Relaxed structures from a DFT study of Mo on Ta's site in LiTaO3 (R3c)

They can include metastable forms and reference structures, such as a clean host or a free molecule. Learned potentials proposed many of the starting structures, and made any amorphous part.

A periodic cell (Li38MoO114Ta37, charge -2, atomic moments summing to 2.7 μB), relaxed in r2SCAN:
190
Lattice="7.706 10.3812 4.6005 12.8434 -1.483 -4.6005 -5.1374 11.8642 -4.6005" pbc="T T T"
Li 7.708 10.383 -9.119
O 8.376 8.893 -7.545
O 6.083 10.543 -7.545
O 8.658 11.704 -7.548
Li 5.182 8.904 -6.846
Li 10.244 8.928 -6.834
Li 7.694 13.306 -6.844
Mo 7.707 10.38 -6.261
Ta 10.271 5.932 -6.181
Ta 2.574 10.382 -6.18
Ta 10.276 14.824 -6.18
O 12.204 3.007 -5.227
O 9.27 4.599 -5.226
O 6.778 5.726 -5.228
O 11.924 5.715 -5.229
O 4.46 7.44 -5.217
O 9.639 7.441 -5.206
O 6.66 9.009 -5.157
O 11.878 9.038 -5.215
O 1.559 9.062 -5.228
O -0.928 10.173 -5.227
O 4.195 10.179 -5.204
O 9.419 10.157 -5.159
O 1.92 11.919 -5.228
O 12.202 11.903 -5.228
O 7.043 11.973 -5.157
O 4.141 13.512 -5.227
O 9.287 13.522 -5.205
O 11.932 14.624 -5.227
O 6.784 14.663 -5.216
O 9.639 16.365 -5.229
O 11.845 17.962 -5.225
Li 10.281 2.965 -4.563
Li 2.567 7.427 -4.551
Li 7.713 7.437 -4.584
Li 12.833 7.404 -4.552
Li 5.157 11.846 -4.582
Li -0.001 11.857 -4.563
Li 10.252 11.854 -4.583
Li 7.721 16.307 -4.552
Li 12.841 16.316 -4.562
Ta 10.266 -0.012 -3.876
Ta 7.706 4.453 -3.885
Ta 12.866 4.451 -3.893
Ta -0.009 8.875 -3.893
Ta 5.208 8.883 -3.917
Ta 10.251 8.964 -3.915
Ta 2.573 13.343 -3.885
Ta 7.66 13.292 -3.916
Ta 12.839 13.342 -3.885
Ta -2.573 13.358 -3.876
Ta 10.26 17.813 -3.893
Ta 15.426 17.792 -3.876
O 8.597 -0.196 -2.931
O 5.793 1.534 -2.925
O 10.915 1.536 -2.926
O 3.577 3.124 -2.924
O 8.705 3.129 -2.926
O 13.852 3.117 -2.924
O 6.058 4.246 -2.93
O 11.204 4.242 -2.935
O 3.215 5.964 -2.91
O 8.354 5.974 -2.92
O 13.501 5.974 -2.925
O 6.127 7.543 -2.877
O 0.991 7.566 -2.923
O 11.303 7.568 -2.919
O -1.657 8.69 -2.925
O 3.472 8.671 -2.92
O 8.634 8.679 -2.898
O 13.777 8.699 -2.91
O 0.642 10.422 -2.935
O 5.768 10.428 -2.898
O 10.953 10.432 -2.878
O 16.055 10.434 -2.926
O -1.557 12.024 -2.924
O 3.566 12.023 -2.918
O 8.717 12.035 -2.897
O 13.843 12.02 -2.929
O 0.927 13.141 -2.927
O 11.198 13.144 -2.919
O 16.325 13.147 -2.925
O 6.039 13.166 -2.878
O -1.899 14.897 -2.931
O 3.218 14.876 -2.93
O 8.343 14.902 -2.92
O 13.486 14.871 -2.928
O 16.42 16.44 -2.93
O 1.001 16.461 -2.924
O 6.127 16.479 -2.909
O 11.273 16.478 -2.933
O 3.486 17.584 -2.925
O 8.625 17.603 -2.924
O 13.761 17.58 -2.926
O 10.924 19.335 -2.925
Li 7.708 1.488 -2.266
Li 0.005 5.927 -2.262
Li 5.134 5.92 -2.251
Li 10.284 5.942 -2.283
Li 15.412 5.936 -2.262
Li 2.576 10.365 -2.284
Li 7.706 10.379 -2.304
Li 12.853 10.381 -2.25
Li 0.005 14.822 -2.266
Li 5.13 14.835 -2.251
Li 10.259 14.829 -2.283
Li 15.404 14.826 -2.266
Li 7.701 19.275 -2.261
Ta 0.005 2.959 -1.581
Ta 5.142 2.962 -1.582
Ta 10.288 2.973 -1.588
Ta 2.592 7.446 -1.605
Ta 7.704 7.412 -1.582
Ta 12.805 7.417 -1.605
Ta 17.984 7.419 -1.581
Ta 0.002 11.846 -1.588
Ta 5.139 11.864 -1.582
Ta 10.277 11.861 -1.581
Ta 15.413 11.867 -1.582
Ta 2.565 16.31 -1.582
Ta 7.723 16.276 -1.605
Ta 12.83 16.318 -1.588
Ta 5.132 20.76 -1.581
O 1.928 0.046 -0.628
O 4.157 1.635 -0.637
O 1.666 2.765 -0.644
O 6.794 2.765 -0.628
O 4.499 4.499 -0.627
O 9.626 4.501 -0.63
O 1.566 6.098 -0.63
O 6.714 6.081 -0.605
O 11.844 6.082 -0.615
O 4.218 7.205 -0.613
O 9.355 7.206 -0.615
O 14.487 7.203 -0.63
O 1.917 8.948 -0.616
O 7.061 8.943 -0.614
O 12.201 8.947 -0.614
O 17.323 8.957 -0.644
O 4.134 10.54 -0.614
O 9.276 10.539 -0.613
O 14.405 10.543 -0.625
O 19.547 10.543 -0.627
O 1.656 11.659 -0.629
O 6.786 11.66 -0.614
O 11.927 11.669 -0.607
O 17.056 11.678 -0.638
O 4.481 13.391 -0.607
O 9.632 13.396 -0.616
O 14.759 13.398 -0.628
O 1.569 14.978 -0.627
O 6.702 14.989 -0.613
O 11.84 14.981 -0.628
O 4.217 16.1 -0.627
O 9.361 16.112 -0.616
O 1.909 17.828 -0.639
O 7.069 17.841 -0.63
O 4.133 19.419 -0.642
O 1.646 20.552 -0.628
Li 7.712 4.445 0.037
Li 2.577 4.459 0.026
Li 5.136 8.897 0.033
Li 10.276 8.893 0.033
Li 15.398 8.896 0.027
Li 2.566 13.342 0.037
Li 7.709 13.347 0.033
Li 12.844 13.35 0.037
Li 5.145 17.781 0.027
Ta 5.142 5.931 0.721
Ta 10.273 5.93 0.715
Ta 2.569 10.381 0.715
Ta 7.706 10.379 0.716
Ta 12.84 10.383 0.721
Ta 5.136 14.824 0.72
Ta 10.276 14.828 0.715
O 3.495 5.736 1.677
O 5.787 7.464 1.676
O 10.919 7.466 1.669
O 3.575 9.056 1.671
O 8.704 9.053 1.677
O 13.834 9.056 1.677
O 6.058 10.18 1.676
O 11.192 10.177 1.677
O 8.357 11.909 1.676
O 6.14 13.501 1.677
O 8.625 14.62 1.669
O 5.789 16.35 1.676
Li 7.704 7.406 2.338
Li 5.132 11.866 2.338
Li 10.281 11.864 2.338

A periodic cell (Li38MoO114Ta37, atomic moments summing to 0.9 μB), relaxed in r2SCAN with forces of up to 0.18 eV/Å left:
190
Lattice="7.706 10.3812 4.6005 12.8434 -1.483 -4.6005 -5.1374 11.8642 -4.6005" pbc="T T T"
Li 7.717 10.375 -9.137
O 8.332 8.926 -7.504
O 6.183 10.563 -7.497
O 8.629 11.677 -7.521
Li 5.167 8.905 -6.862
Li 10.262 8.888 -6.902
Li 7.71 13.344 -6.851
Ta 10.274 5.928 -6.186
Ta 2.571 10.378 -6.178
Mo 7.737 10.398 -6.185
Ta 10.278 14.831 -6.177
O 9.275 10.199 -5.251
O 12.203 3.017 -5.224
O 9.273 4.612 -5.218
O 6.787 5.727 -5.222
O 11.92 5.732 -5.219
O 4.498 7.463 -5.221
O 9.629 7.48 -5.239
O 1.567 9.058 -5.222
O 6.687 9.095 -5.212
O 11.814 9.07 -5.226
O -0.921 10.174 -5.223
O 4.208 10.179 -5.212
O 1.924 11.913 -5.224
O 7.05 11.914 -5.198
O 12.195 11.915 -5.224
O 4.134 13.507 -5.219
O 9.274 13.513 -5.218
O 6.782 14.627 -5.22
O 11.925 14.626 -5.22
O 9.636 16.368 -5.222
O 11.846 17.956 -5.217
Li 10.277 2.967 -4.564
Li 2.574 7.415 -4.564
Li 7.703 7.434 -4.592
Li 12.848 7.418 -4.572
Li -0.003 11.863 -4.567
Li 5.138 11.857 -4.557
Li 7.712 16.306 -4.561
Li 12.847 16.311 -4.562
Li 10.282 11.9 -4.548
Ta 10.289 0 -3.873
Ta 7.705 4.45 -3.878
Ta 12.847 4.449 -3.882
Ta 0 8.891 -3.885
Ta 5.152 8.906 -3.889
Ta 10.291 8.856 -3.86
Ta 2.568 13.345 -3.88
Ta 7.684 13.328 -3.894
Ta 12.847 13.348 -3.878
Ta -2.576 13.358 -3.879
Ta 10.284 17.789 -3.869
Ta 15.41 17.795 -3.873
O 8.64 -0.212 -2.917
O 5.781 1.531 -2.926
O 10.924 1.535 -2.918
O 3.572 3.125 -2.924
O 8.709 3.126 -2.921
O 13.848 3.131 -2.918
O 6.059 4.245 -2.922
O 11.197 4.241 -2.921
O 3.215 5.977 -2.924
O 8.354 5.982 -2.923
O 13.488 5.983 -2.919
O 1.003 7.574 -2.921
O 6.144 7.577 -2.927
O 11.271 7.556 -2.91
O -1.651 8.689 -2.93
O 3.491 8.693 -2.924
O 8.62 8.698 -2.938
O 13.755 8.687 -2.924
O 0.635 10.428 -2.922
O 5.771 10.43 -2.902
O 10.906 10.425 -2.943
O 16.055 10.428 -2.917
O -1.58 12.029 -2.916
O 3.565 12.026 -2.914
O 8.711 12.021 -2.931
O 13.848 12.023 -2.918
O 0.915 13.141 -2.923
O 6.047 13.146 -2.91
O 11.197 13.138 -2.925
O 16.334 13.141 -2.915
O -1.919 14.888 -2.923
O 3.211 14.879 -2.924
O 8.34 14.87 -2.925
O 13.491 14.876 -2.919
O 1.003 16.475 -2.923
O 6.138 16.475 -2.919
O 11.277 16.465 -2.917
O 16.413 16.466 -2.922
O 3.489 17.591 -2.921
O 8.631 17.59 -2.922
O 13.754 17.585 -2.925
O 10.929 19.324 -2.916
Li 7.706 1.479 -2.267
Li 0.003 5.932 -2.265
Li 5.138 5.934 -2.267
Li 10.271 5.916 -2.253
Li 15.416 5.93 -2.262
Li 2.565 10.377 -2.267
Li 7.7 10.382 -2.277
Li 12.838 10.378 -2.27
Li 0 14.833 -2.265
Li 5.133 14.831 -2.261
Li 10.267 14.822 -2.27
Li 15.411 14.827 -2.262
Li 7.706 19.276 -2.265
Ta 0.001 2.967 -1.583
Ta 5.136 2.966 -1.579
Ta 10.272 2.965 -1.577
Ta 2.579 7.423 -1.588
Ta 7.705 7.416 -1.583
Ta 12.867 7.407 -1.562
Ta 17.986 7.411 -1.576
Ta -0.004 11.869 -1.587
Ta 5.136 11.867 -1.576
Ta 10.27 11.863 -1.583
Ta 15.417 11.862 -1.575
Ta 2.567 16.313 -1.577
Ta 7.709 16.299 -1.586
Ta 12.844 16.313 -1.577
Ta 5.136 20.764 -1.577
O 1.925 0.051 -0.622
O 4.135 1.644 -0.621
O 1.65 2.766 -0.625
O 6.785 2.759 -0.623
O 4.496 4.501 -0.624
O 9.63 4.5 -0.623
O 1.568 6.101 -0.622
O 6.709 6.095 -0.623
O 11.848 6.091 -0.616
O 4.221 7.212 -0.623
O 9.358 7.209 -0.626
O 14.504 7.216 -0.614
O 1.927 8.948 -0.621
O 7.065 8.948 -0.624
O 12.2 8.943 -0.626
O 17.351 8.943 -0.609
O 4.129 10.547 -0.613
O 9.272 10.539 -0.623
O 14.414 10.539 -0.618
O 19.555 10.541 -0.616
O 11.923 11.649 -0.632
O 1.636 11.655 -0.617
O 6.782 11.661 -0.617
O 17.065 11.652 -0.613
O 4.488 13.399 -0.613
O 9.63 13.39 -0.626
O 14.772 13.394 -0.621
O 1.566 14.986 -0.621
O 6.703 14.989 -0.616
O 11.842 14.987 -0.621
O 4.216 16.106 -0.62
O 9.357 16.104 -0.624
O 1.922 17.84 -0.624
O 7.067 17.84 -0.626
O 4.134 19.441 -0.615
O 1.651 20.557 -0.616
Li 7.706 4.448 0.036
Li 2.571 4.456 0.033
Li 5.138 8.901 0.035
Li 10.275 8.896 0.037
Li 15.425 8.902 0.043
Li 2.566 13.343 0.039
Li 7.707 13.346 0.035
Li 12.844 13.342 0.031
Li 5.14 17.794 0.031
Ta 5.137 5.934 0.72
Ta 10.274 5.932 0.725
Ta 2.569 10.379 0.722
Ta 7.704 10.38 0.72
Ta 12.843 10.38 0.721
Ta 5.136 14.829 0.721
Ta 10.275 14.831 0.718
O 3.493 5.731 1.678
O 5.785 7.465 1.679
O 10.919 7.465 1.678
O 3.569 9.061 1.687
O 8.708 9.058 1.68
O 13.849 9.057 1.677
O 6.058 10.174 1.68
O 11.195 10.175 1.676
O 8.351 11.912 1.677
O 6.139 13.507 1.683
O 8.627 14.623 1.676
O 5.783 16.362 1.683
Li 7.707 7.413 2.339
Li 5.137 11.861 2.339
Li 10.275 11.863 2.334

A periodic cell (Li16MoO48Ta15, charge +1), relaxed in HSE06 with forces of up to 0.33 eV/Å left:
80
Lattice="5.1374 -8.8982 0 -5.1374 -8.8982 0 -5.1374 -2.9661 -9.201" pbc="T T T"
Li -2.585 -16.316 -9.169
Li -5.124 -11.882 -9.167
Li 0.002 -11.862 -9.178
Li -2.552 -7.4 -9.168
Ta -5.137 -14.831 -8.488
Ta -7.718 -10.392 -8.473
Ta -2.555 -10.389 -8.472
Ta -5.142 -5.918 -8.473
O -4.209 -19.537 -7.49
O -4.121 -16.127 -7.518
O -6.767 -15.057 -7.524
O -1.631 -15.037 -7.507
O -4.516 -13.299 -7.525
O -6.707 -11.69 -7.504
O -1.523 -11.671 -7.486
O -4.192 -10.607 -7.514
O -7.086 -8.856 -7.517
O -1.932 -8.858 -7.51
O -4.128 -7.223 -7.51
O -4.539 -4.377 -7.492
Li -5.121 -17.787 -6.902
Li -2.585 -13.343 -6.905
Li -5.136 -8.9 -6.87
Li -2.569 -4.469 -6.909
Ta -2.558 -16.319 -6.188
Ta -5.138 -11.861 -6.186
Ta -2.571 -7.426 -6.189
Mo 0 -11.873 -6.148
O -0.944 -13.103 -5.263
O -0.592 -10.422 -5.273
O -3.59 -3.166 -5.265
O -3.59 -17.619 -5.226
O -3.166 -14.768 -5.22
O -6.163 -13.16 -5.212
O -3.495 -12.098 -5.221
O -5.758 -10.334 -5.224
O -3.573 -8.72 -5.219
O -0.928 -7.66 -5.216
O -6.07 -7.634 -5.217
O -3.178 -5.871 -5.23
Li -2.552 -19.248 -4.559
Li -5.133 -14.831 -4.618
Li -2.602 -10.385 -4.555
Li -5.112 -5.962 -4.562
Ta -2.63 -13.352 -3.855
Ta -5.138 -8.899 -3.879
Ta 0.028 -8.844 -3.852
Ta -2.536 -4.504 -3.854
O -1.635 -18.016 -2.921
O -1.554 -14.636 -2.941
O -4.222 -13.555 -2.896
O 0.936 -13.565 -2.941
O -1.936 -11.82 -2.943
O -4.125 -10.205 -2.92
O 1.008 -10.203 -2.938
O -1.623 -9.131 -2.948
O -4.506 -7.368 -2.924
O 0.648 -7.358 -2.898
O -1.559 -5.776 -2.892
O -1.956 -2.923 -2.95
Li -2.534 -16.314 -2.271
Li 0.002 -11.865 -2.285
Li -2.583 -7.445 -2.272
Li -0.017 -2.938 -2.275
Ta 0.002 -14.827 -1.584
Ta -2.561 -10.391 -1.584
Ta 2.565 -10.389 -1.585
Ta 0.002 -5.936 -1.515
O -1.008 -16.133 -0.623
O -0.623 -13.299 -0.63
O -3.575 -11.678 -0.606
O 1.563 -11.691 -0.626
O -0.929 -10.599 -0.624
O 1.955 -8.855 -0.611
O -3.181 -8.85 -0.628
O -0.994 -7.249 -0.594
O -3.509 -6.157 -0.605
O 1.642 -6.136 -0.594
O -0.637 -4.404 -0.599
O -0.934 -1.706 -0.623

A periodic cell (Li16MoO48Ta15, net moment 1 μB), relaxed in HSE06 with forces of up to 0.24 eV/Å left:
80
Lattice="5.1374 -8.8982 0 -5.1374 -8.8982 0 -5.1374 -2.9661 -9.201" pbc="T T T"
Li -5.131 -11.866 -9.18
Li -7.692 -7.42 -9.171
Li -2.558 -7.41 -9.18
Li -5.122 -2.979 -9.149
Ta -5.133 -14.836 -8.48
Ta -7.712 -10.381 -8.484
Ta -2.55 -10.393 -8.473
Ta -5.135 -5.938 -8.481
O -4.199 -19.491 -7.51
O -4.134 -16.142 -7.513
O -6.771 -15.054 -7.525
O -1.642 -15.055 -7.527
O -4.505 -13.307 -7.515
O -6.706 -11.686 -7.51
O -1.512 -11.673 -7.489
O -4.185 -10.611 -7.515
O -7.071 -8.852 -7.517
O -1.934 -8.859 -7.512
O -4.128 -7.25 -7.516
O -4.534 -4.425 -7.5
Li -2.537 -13.347 -6.875
Li -5.136 -8.906 -6.879
Li 0.008 -8.908 -6.863
Li -2.582 -4.461 -6.913
Ta -2.562 -16.319 -6.182
Ta -5.141 -11.868 -6.184
Mo 0.038 -11.856 -6.187
Ta -2.568 -7.42 -6.187
O -3.587 -3.169 -5.251
O -3.573 -17.619 -5.215
O -3.187 -14.785 -5.223
O -6.168 -13.163 -5.219
O -1.015 -13.127 -5.205
O -3.52 -12.084 -5.203
O -5.761 -10.333 -5.226
O -0.636 -10.344 -5.207
O -3.569 -8.72 -5.215
O -6.066 -7.628 -5.214
O -0.939 -7.625 -5.213
O -3.196 -5.869 -5.235
Li -5.11 -14.833 -4.582
Li -0.001 -14.809 -4.605
Li -2.564 -10.395 -4.566
Li 2.583 -10.352 -4.556
Ta -2.551 -13.352 -3.896
Ta -5.132 -8.898 -3.879
Ta -0.017 -8.922 -3.898
Ta -2.547 -4.499 -3.861
O -1.632 -18.018 -2.923
O -1.556 -14.658 -2.915
O -4.204 -13.58 -2.921
O 0.932 -13.564 -2.935
O -1.952 -11.825 -2.901
O -4.132 -10.207 -2.914
O 1.01 -10.208 -2.922
O -1.641 -9.119 -2.91
O -4.498 -7.372 -2.918
O 0.619 -7.382 -2.918
O -1.575 -5.772 -2.902
O -1.955 -2.926 -2.947
Li -0.004 -11.869 -2.291
Li -2.566 -7.441 -2.253
Li 2.568 -7.428 -2.293
Li 0.007 -2.978 -2.29
Ta 0.001 -14.839 -1.583
Ta -2.562 -10.384 -1.577
Ta 2.569 -10.389 -1.585
Ta 0.032 -5.95 -1.576
O -0.992 -16.142 -0.609
O -0.619 -13.306 -0.624
O -3.572 -11.687 -0.607
O 1.568 -11.694 -0.619
O -0.93 -10.598 -0.61
O -3.195 -8.852 -0.616
O 1.96 -8.863 -0.609
O -0.995 -7.243 -0.608
O 1.655 -6.156 -0.605
O -3.497 -6.146 -0.619
O -0.623 -4.42 -0.623
O -0.934 -1.713 -0.624

A periodic cell (Li16MoO48Ta15, charge -1, net moment 2 μB), relaxed in HSE06 with forces of up to 0.25 eV/Å left:
80
Lattice="5.1374 -8.8982 0 -5.1374 -8.8982 0 -5.1374 -2.9661 -9.201" pbc="T T T"
Li -5.134 -11.85 -9.193
Li -7.68 -7.415 -9.182
Li -2.571 -7.426 -9.184
Li 0.006 -11.875 -9.142
Ta -5.139 -14.835 -8.476
Ta -7.706 -10.382 -8.487
Ta -2.566 -10.383 -8.48
Ta -5.123 -5.948 -8.491
O -4.198 -19.506 -7.527
O -4.141 -16.142 -7.509
O -1.638 -15.058 -7.525
O -6.773 -15.039 -7.519
O -4.499 -13.305 -7.518
O -6.696 -11.685 -7.516
O -1.562 -11.668 -7.509
O -4.204 -10.595 -7.519
O -7.078 -8.854 -7.514
O -1.928 -8.847 -7.523
O -4.127 -7.27 -7.519
O -4.486 -4.468 -7.525
Li -2.524 -13.343 -6.885
Li -5.14 -8.904 -6.887
Li -2.587 -4.437 -6.863
Li -0.005 -8.939 -6.85
Ta -2.569 -16.316 -6.181
Ta -5.134 -11.868 -6.181
Mo 0.023 -11.885 -6.226
Ta -2.569 -7.417 -6.185
O -3.563 -17.611 -5.207
O -3.197 -14.783 -5.224
O -6.132 -13.172 -5.219
O -1.023 -13.154 -5.2
O -3.508 -12.068 -5.208
O -5.764 -10.333 -5.222
O -3.568 -8.724 -5.211
O -6.066 -7.626 -5.215
O -0.941 -7.611 -5.211
O -3.199 -5.89 -5.221
O -3.482 -3.178 -5.199
O -0.63 -10.299 -5.146
Li 0.006 -14.806 -4.611
Li -2.546 -10.389 -4.582
Li 2.553 -10.374 -4.579
Li 0.007 -5.936 -4.551
Ta -2.542 -13.348 -3.901
Ta -5.139 -8.901 -3.88
Ta -0.035 -8.947 -3.913
Ta -2.584 -4.418 -3.899
O -1.63 -18.006 -2.914
O -1.561 -14.658 -2.908
O -4.199 -13.559 -2.927
O 0.93 -13.561 -2.921
O -1.946 -11.818 -2.903
O -4.138 -10.204 -2.911
O 1.015 -10.194 -2.89
O -1.652 -9.101 -2.884
O -4.501 -7.37 -2.918
O 0.622 -7.361 -2.923
O -1.569 -5.743 -2.927
O -1.926 -2.915 -2.907
Li -0.001 -11.86 -2.294
Li -2.554 -7.397 -2.278
Li 2.538 -7.418 -2.289
Li 0.009 -2.984 -2.279
Ta -0.002 -14.834 -1.583
Ta -2.567 -10.38 -1.579
Ta 2.571 -10.386 -1.581
Ta 0.01 -5.945 -1.618
O -0.994 -16.137 -0.61
O -0.623 -13.301 -0.62
O -3.569 -11.7 -0.623
O 1.568 -11.689 -0.608
O -0.933 -10.594 -0.607
O -3.207 -8.857 -0.609
O 1.953 -8.855 -0.612
O -1.011 -7.241 -0.623
O 1.637 -6.152 -0.621
O -3.502 -6.142 -0.616
O -0.63 -4.419 -0.633
O -0.931 -1.703 -0.611

A periodic cell (Li16MoO48Ta15, charge -2, net moment 3 μB), relaxed in HSE06:
80
Lattice="5.1374 -8.8982 0 -5.1374 -8.8982 0 -5.1374 -2.9661 -9.201" pbc="T T T"
Li -5.145 -11.837 -9.199
Li -7.669 -7.416 -9.189
Li -2.579 -7.44 -9.194
Li 0.005 -11.862 -9.114
Ta -5.139 -14.832 -8.474
Ta -7.699 -10.374 -8.491
Ta -2.583 -10.384 -8.486
Ta -5.126 -5.943 -8.491
O -4.166 -19.443 -7.557
O -4.48 -4.471 -7.55
O -4.143 -16.144 -7.51
O -1.642 -15.053 -7.519
O -6.773 -15.033 -7.515
O -4.492 -13.306 -7.518
O -6.693 -11.69 -7.515
O -1.631 -11.685 -7.549
O -4.227 -10.586 -7.519
O -7.056 -8.837 -7.52
O -1.933 -8.845 -7.523
O -4.126 -7.269 -7.516
Li -2.511 -13.338 -6.86
Li -5.139 -8.9 -6.898
Li -0.01 -8.949 -6.856
Li -2.607 -4.411 -6.84
Mo 0.003 -11.865 -6.269
Ta -2.568 -16.315 -6.183
Ta -5.133 -11.872 -6.179
Ta -2.568 -7.416 -6.18
O -3.556 -17.62 -5.21
O -3.225 -14.804 -5.218
O -6.109 -13.187 -5.214
O -3.511 -12.064 -5.206
O -5.767 -10.334 -5.215
O -3.568 -8.728 -5.208
O -6.066 -7.624 -5.209
O -0.935 -7.601 -5.212
O -3.2 -5.901 -5.217
O -3.415 -3.198 -5.155
O -1.057 -13.229 -5.148
O -0.65 -10.266 -5.149
Li 0.013 -14.799 -4.6
Li -2.541 -10.403 -4.593
Li 2.544 -10.389 -4.6
Li 0 -5.931 -4.526
Ta -2.501 -13.361 -3.92
Ta -0.038 -8.952 -3.919
Ta -5.139 -8.9 -3.878
Ta -2.595 -4.387 -3.915
O -1.631 -18.001 -2.912
O -1.572 -14.679 -2.873
O -4.207 -13.563 -2.929
O 0.932 -13.569 -2.903
O -1.948 -11.814 -2.899
O -4.143 -10.205 -2.906
O 1.017 -10.205 -2.897
O -1.651 -9.096 -2.877
O -4.497 -7.376 -2.915
O 0.634 -7.37 -2.928
O -1.559 -5.759 -2.932
O -1.907 -2.917 -2.879
Li -0.002 -11.867 -2.317
Li -2.539 -7.382 -2.277
Li 2.527 -7.413 -2.272
Li 0.021 -3 -2.28
Ta 0.003 -5.932 -1.651
Ta 0.001 -14.838 -1.58
Ta -2.564 -10.38 -1.584
Ta 2.572 -10.386 -1.581
O -0.989 -16.141 -0.606
O -0.623 -13.302 -0.611
O -3.568 -11.703 -0.625
O 1.569 -11.688 -0.604
O -0.932 -10.595 -0.605
O -3.204 -8.861 -0.61
O 1.932 -8.848 -0.632
O -1.003 -7.24 -0.634
O -3.489 -6.134 -0.627
O 1.635 -6.147 -0.631
O -0.63 -4.41 -0.632
O -0.934 -1.69 -0.606

A periodic cell (Li16MoO48Ta15, charge -3), relaxed in HSE06 with forces of up to 0.15 eV/Å left:
80
Lattice="5.1374 -8.8982 0 -5.1374 -8.8982 0 -5.1374 -2.9661 -9.201" pbc="T T T"
Li -7.672 -7.419 -9.183
Li 0.017 -11.881 -9.093
Ta -5.148 -14.836 -8.476
Ta -7.709 -10.395 -8.515
Ta -2.589 -10.387 -8.488
Ta -5.12 -5.953 -8.523
O -4.163 -19.487 -7.567
O -4.161 -16.157 -7.513
O -1.669 -15.061 -7.521
O -6.785 -15.03 -7.517
O -4.493 -13.317 -7.514
O -6.7 -11.709 -7.514
O -1.636 -11.672 -7.521
O -4.242 -10.593 -7.522
O -1.924 -8.854 -7.518
O -7.071 -8.848 -7.504
O -4.117 -7.299 -7.528
O -4.568 -4.509 -7.496
Li -2.501 -13.346 -6.862
Li 0.002 -8.987 -6.854
Li -5.148 -8.899 -6.924
Li -2.657 -4.408 -6.849
Mo -0.003 -11.868 -6.29
Ta -2.552 -16.317 -6.216
Ta -5.146 -11.875 -6.188
Ta -2.582 -7.424 -6.191
O -3.558 -17.611 -5.206
O -3.231 -14.804 -5.222
O -6.12 -13.195 -5.215
O -3.53 -12.067 -5.205
O -5.785 -10.339 -5.217
O -3.569 -8.745 -5.21
O -6.058 -7.619 -5.213
O -0.942 -7.603 -5.221
O -3.214 -5.917 -5.217
O -3.445 -3.231 -5.175
O -1.062 -13.157 -5.112
O -0.616 -10.289 -5.14
Li 0.003 -14.779 -4.614
Li -2.525 -10.418 -4.591
Li 2.513 -10.394 -4.626
Li -0.004 -5.934 -4.527
Ta -0.037 -8.947 -3.955
Ta -2.517 -13.389 -3.943
Ta -5.147 -8.903 -3.884
Ta -2.597 -4.395 -3.923
O -1.635 -17.998 -2.912
O -1.567 -14.699 -2.884
O -4.24 -13.555 -2.919
O 0.924 -13.573 -2.902
O -1.98 -11.829 -2.879
O -4.16 -10.21 -2.908
O 1.021 -10.212 -2.9
O -1.667 -9.105 -2.892
O -4.496 -7.387 -2.913
O 0.632 -7.373 -2.904
O -1.571 -5.782 -2.942
O -1.911 -2.921 -2.886
Li -0.016 -11.864 -2.349
Li -2.531 -7.4 -2.278
Li 2.513 -7.415 -2.274
Li 0.013 -3 -2.273
Ta 0.004 -5.932 -1.666
Ta -0.006 -14.845 -1.585
Ta -2.551 -10.385 -1.615
Ta 2.558 -10.395 -1.594
O -0.986 -16.15 -0.602
O -0.635 -13.312 -0.612
O -3.571 -11.691 -0.602
O 1.561 -11.698 -0.605
O -0.923 -10.603 -0.612
O -3.21 -8.87 -0.615
O 1.934 -8.855 -0.623
O -1.004 -7.252 -0.634
O -3.493 -6.134 -0.629
O 1.641 -6.147 -0.632
O -0.659 -4.432 -0.622
O -0.942 -1.696 -0.615
Li -0.015 -8.869 -0.019
Li 2.546 -4.472 -0.001

A periodic cell (Li16MoO48Ta15, charge -3, net moment 2 μB), relaxed in HSE06 with forces of up to 0.11 eV/Å left:
80
Lattice="5.1374 -8.8982 0 -5.1374 -8.8982 0 -5.1374 -2.9661 -9.201" pbc="T T T"
Li -5.147 -11.846 -9.198
Li -2.581 -7.457 -9.193
Li 0 -11.854 -9.112
Ta -5.129 -14.865 -8.52
Ta -7.706 -10.374 -8.492
Ta -2.574 -10.415 -8.518
Ta -5.136 -5.944 -8.491
O -4.178 -19.447 -7.558
O -1.634 -11.717 -7.552
O -4.477 -4.473 -7.552
O -4.14 -16.167 -7.514
O -1.646 -15.052 -7.52
O -6.791 -15.04 -7.511
O -4.535 -13.329 -7.482
O -6.715 -11.693 -7.516
O -4.243 -10.592 -7.516
O -1.972 -8.873 -7.489
O -7.053 -8.846 -7.52
O -4.144 -7.271 -7.521
Li -2.527 -13.342 -6.879
Li -0.032 -8.973 -6.869
Li -5.129 -8.913 -6.91
Li -2.613 -4.41 -6.838
Mo -0.007 -11.873 -6.27
Ta -2.583 -16.322 -6.185
Ta -5.11 -11.88 -6.216
Ta -2.542 -7.405 -6.215
O -3.561 -17.635 -5.213
O -3.234 -14.812 -5.219
O -6.115 -13.172 -5.183
O -3.498 -12.068 -5.21
O -5.785 -10.346 -5.207
O -0.667 -10.271 -5.154
O -3.575 -8.706 -5.183
O -6.082 -7.625 -5.213
O -0.926 -7.601 -5.211
O -3.219 -5.899 -5.211
O -3.425 -3.188 -5.165
O -1.052 -13.248 -5.148
Li -2.548 -10.396 -4.622
Li 2.541 -10.403 -4.613
Li -5.123 -5.912 -4.601
Li -0.013 -5.924 -4.538
Ta -2.596 -4.413 -3.954
Ta -2.504 -13.358 -3.923
Ta -0.047 -8.961 -3.921
Ta -5.128 -8.931 -3.927
O -1.647 -18.011 -2.912
O -1.595 -14.681 -2.871
O -4.213 -13.569 -2.932
O 0.909 -13.57 -2.903
O -1.939 -11.818 -2.903
O -4.14 -10.227 -2.913
O 0.997 -10.215 -2.905
O -1.656 -9.097 -2.876
O -4.543 -7.4 -2.883
O 0.631 -7.378 -2.928
O -1.563 -5.777 -2.931
O -1.947 -2.947 -2.848
Li 0.005 -11.878 -2.322
Li -2.555 -7.386 -2.29
Li 2.526 -7.423 -2.27
Li 0 -3.015 -2.299
Ta -0.007 -5.94 -1.653
Ta 0.02 -14.843 -1.618
Ta -2.578 -10.387 -1.587
Ta 2.596 -10.379 -1.617
O -0.999 -16.125 -0.572
O -0.642 -13.31 -0.601
O -3.572 -11.715 -0.628
O 1.56 -11.665 -0.577
O -0.948 -10.597 -0.608
O -3.214 -8.871 -0.61
O 1.909 -8.848 -0.628
O -1.007 -7.251 -0.633
O -3.48 -6.141 -0.63
O 1.624 -6.149 -0.632
O -0.636 -4.416 -0.636
O -0.928 -1.692 -0.604
Li -2.537 -4.439 -0.014
